Boltzmann equation in the hybrid HSE06 run on Al4 O8 Ti1 (C2/m) finished: coherence (tunnelling) conductivity normalised to total κL at 300 K (HSE06 + BTE) = 3.61 %, anisotropy factor κ_lat(max)/κ_lat(min) at T = 300 K from the BTE with the HSE06 hybrid functional = 2.76, smallest eigenvalue of κ_lat (HSE06, phonon BTE, T = 300 K) = 11.13 W/(m·K), average frequency-normalised phonon broadening at 300 K at the HSE06 level = 1.3 %, direction-averaged lattice thermal conductivity κ_lat at 300 K from the HSE06 phonon BTE = 19.04 W/(m·K)
Boltzmann equation in the hybrid HSE06 run on La2 Mg1 Ni1 O6 (R-3) finished: coherence (tunnelling) conductivity normalised to total κL at 300 K (HSE06 + BTE) = 13.95 %, anisotropy factor κ_lat(max)/κ_lat(min) at T = 300 K from the BTE with the HSE06 hybrid functional = 1.23, smallest eigenvalue of κ_lat (HSE06, phonon BTE, T = 300 K) = 2.48 W/(m·K), average frequency-normalised phonon broadening at 300 K at the HSE06 level = 3.0 %, orientation-averaged phonon thermal conductivity at 300 K calculated with the HSE06 hybrid functional = 2.67 W/(m·K)
Boltzmann equation in the hybrid HSE06 run on As1 Be2 Ge2 P3 (C2) finished: coherence (tunnelling) conductivity normalised to total κL at 300 K (HSE06 + BTE) = 0.00 %, anisotropy factor κ_lat(max)/κ_lat(min) at T = 300 K from the BTE with the HSE06 hybrid functional = 1.11, smallest eigenvalue of κ_lat (HSE06, phonon BTE, T = 300 K) = 53.24 W/(m·K), mean frequency-normalised phonon linewidth at 300 K from HSE06 Boltzmann transport = 0.30 %, orientation-averaged phonon thermal conductivity at 300 K calculated with the HSE06 hybrid functional = 55.7 W/(m·K)
Boltzmann equation in the hybrid HSE06 run on Bi2 O5 Sr2 (P2₁/m) finished: coherence (tunnelling) conductivity normalised to total κL at 300 K (HSE06 + BTE) = 9.82 %, anisotropy factor κ_lat(max)/κ_lat(min) at T = 300 K from the BTE with the HSE06 hybrid functional = 2.18, smallest eigenvalue of κ_lat (HSE06, phonon BTE, T = 300 K) = 1.37 W/(m·K), mean frequency-normalised phonon linewidth at 300 K from HSE06 Boltzmann transport = 3.25 %, direction-averaged lattice thermal conductivity κ_lat at 300 K from the HSE06 phonon BTE = 2.46 W/(m·K), HSE06 mean lattice thermal conductivity κ_lat at 300 K including boundary scattering in 20 nm grains = 1.21 W/(m·K)
Boltzmann equation in the hybrid HSE06 run on Li4 P2 Sr1 (R-3m) finished: coherence (tunnelling) conductivity normalised to total κL at 300 K (HSE06 + BTE) = 5.79 %, anisotropy factor κ_lat(max)/κ_lat(min) at T = 300 K from the BTE with the HSE06 hybrid functional = 1.47, smallest eigenvalue of κ_lat (HSE06, phonon BTE, T = 300 K) = 2.96 W/(m·K), mean frequency-normalised phonon linewidth at 300 K from HSE06 Boltzmann transport = 2.24 %, orientation-averaged phonon thermal conductivity at 300 K calculated with the HSE06 hybrid functional = 3.88 W/(m·K)
Boltzmann equation in the hybrid HSE06 run on Be1 Hg1 S2 (I-42d) finished: coherence (tunnelling) conductivity normalised to total κL at 300 K (HSE06 + BTE) = 7.10 %, anisotropy factor κ_lat(max)/κ_lat(min) at T = 300 K from the BTE with the HSE06 hybrid functional = 1.20, smallest eigenvalue of κ_lat (HSE06, phonon BTE, T = 300 K) = 2.32 W/(m·K), mean frequency-normalised phonon linewidth at 300 K from HSE06 Boltzmann transport = 2.66 %, orientation-averaged phonon thermal conductivity at 300 K calculated with the HSE06 hybrid functional = 2.63 W/(m·K)
Boltzmann equation in the hybrid HSE06 run on Ge1 In2 S1 (I-42d) finished: coherence (tunnelling) conductivity normalised to total κL at 300 K (HSE06 + BTE) = 1.89 %, anisotropy factor κ_lat(max)/κ_lat(min) at T = 300 K from the BTE with the HSE06 hybrid functional = 1.06, smallest eigenvalue of κ_lat (HSE06, phonon BTE, T = 300 K) = 7.13 W/(m·K), mean frequency-normalised phonon linewidth at 300 K from HSE06 Boltzmann transport = 1.19 %, direction-averaged lattice thermal conductivity κ_lat at 300 K from the HSE06 phonon BTE = 7.41 W/(m·K), HSE06 mean lattice thermal conductivity κ_lat at 300 K including boundary scattering in 20 nm grains = 1.87 W/(m·K)
Boltzmann equation in the hybrid HSE06 run on Cu1 O6 V2 (P-1) finished: coherence (tunnelling) conductivity normalised to total κL at 300 K (HSE06 + BTE) = 9.14 %, mean frequency-normalised phonon linewidth at 300 K from HSE06 Boltzmann transport = 3.01 %
Boltzmann equation in the hybrid HSE06 run on β-Al₂TiO₅ finished: coherence (tunnelling) conductivity normalised to total κL at 300 K (HSE06 + BTE) = 7.71 %, mean frequency-normalised phonon linewidth at 300 K from HSE06 Boltzmann transport = 2.78 %
Boltzmann equation in the hybrid HSE06 run on Cu1 In1 Se4 Sn1 (I-4) finished: coherence (tunnelling) conductivity normalised to total κL at 300 K (HSE06 + BTE) = 1.20 %, anisotropy factor κ_lat(max)/κ_lat(min) at T = 300 K from the BTE with the HSE06 hybrid functional = 1.58, smallest eigenvalue of κ_lat (HSE06, phonon BTE, T = 300 K) = 3.71 W/(m·K), mean frequency-normalised phonon linewidth at 300 K from HSE06 Boltzmann transport = 1.60 %, orientation-averaged phonon thermal conductivity at 300 K calculated with the HSE06 hybrid functional = 4.43 W/(m·K)
Boltzmann equation in the hybrid HSE06 run on β-Si₃N₄ (P6₃/m) finished: coherence (tunnelling) conductivity normalised to total κL at 300 K (HSE06 + BTE) = 0.10 %, anisotropy factor κ_lat(max)/κ_lat(min) at T = 300 K from the BTE with the HSE06 hybrid functional = 2.36, κL along the lowest-κL direction (HSE06, 300 K) = 138.0 W/(m·K), mean frequency-normalised phonon linewidth at 300 K from HSE06 Boltzmann transport = 0.17 %, direction-averaged lattice thermal conductivity κ_lat at 300 K from the HSE06 phonon BTE = 200.22 W/(m·K) [observed: thermal conductivity 20 W/(m K) (ceramic, 300 to 1260 K, hot-pressed, mean over range)]
Boltzmann equation in the hybrid HSE06 run on CaGd2Te4 (P2/m) finished: coherence (tunnelling) conductivity normalised to total κL at 300 K (HSE06 + BTE) = 3.44 %, mean frequency-normalised phonon linewidth at 300 K from HSE06 Boltzmann transport = 1.44 %
Boltzmann equation in the hybrid HSE06 run on Nd2Si2O7 (C2/m) finished: coherence (tunnelling) conductivity normalised to total κL at 300 K (HSE06 + BTE) = 4.58 %, HSE06 anisotropy ratio (max/min) of the lattice thermal conductivity at 300 K = 2.01, κL along the lowest-κL direction (HSE06, 300 K) = 4.04 W/(m·K), average frequency-normalised phonon broadening at 300 K at the HSE06 level = 2.2 %, direction-averaged lattice thermal conductivity κ_lat at 300 K from the HSE06 phonon BTE = 5.98 W/(m·K) [observed: Nd2Si2O7 (P41): thermal conductivity 1.2 W/(m K) (polycrystal, 295 K, steady-state thermoreflectance)]
Boltzmann equation in the hybrid HSE06 run on ZnGaAsS (R3m) finished: coherence (tunnelling) conductivity normalised to total κL at 300 K (HSE06 + BTE) = 0.52 %, anisotropy factor κ_lat(max)/κ_lat(min) at T = 300 K from the BTE with the HSE06 hybrid functional = 1.03, smallest eigenvalue of κ_lat (HSE06, phonon BTE, T = 300 K) = 19.64 W/(m·K), mean frequency-normalised phonon linewidth at 300 K from HSE06 Boltzmann transport = 1.41 %, direction-averaged lattice thermal conductivity κ_lat at 300 K from the HSE06 phonon BTE = 19.98 W/(m·K), HSE06 mean lattice thermal conductivity κ_lat at 300 K including boundary scattering in 20 nm grains = 3.78 W/(m·K)
Boltzmann equation in the hybrid HSE06 run on YCrTeO6 (P-31c) finished: coherence (tunnelling) conductivity normalised to total κL at 300 K (HSE06 + BTE) = 2.47 %, average frequency-normalised phonon broadening at 300 K at the HSE06 level = 0.8 %
Boltzmann equation in the hybrid HSE06 run on beta-NbON finished: coherence (tunnelling) conductivity normalised to total κL at 300 K (HSE06 + BTE) = 1.85 %, anisotropy factor κ_lat(max)/κ_lat(min) at T = 300 K from the BTE with the HSE06 hybrid functional = 1.07, smallest eigenvalue of κ_lat (HSE06, phonon BTE, T = 300 K) = 19.73 W/(m·K), mean frequency-normalised phonon linewidth at 300 K from HSE06 Boltzmann transport = 0.99 %, direction-averaged lattice thermal conductivity κ_lat at 300 K from the HSE06 phonon BTE = 20.56 W/(m·K), HSE06 mean lattice thermal conductivity κ_lat at 300 K including boundary scattering in 20 nm grains = 7.46 W/(m·K)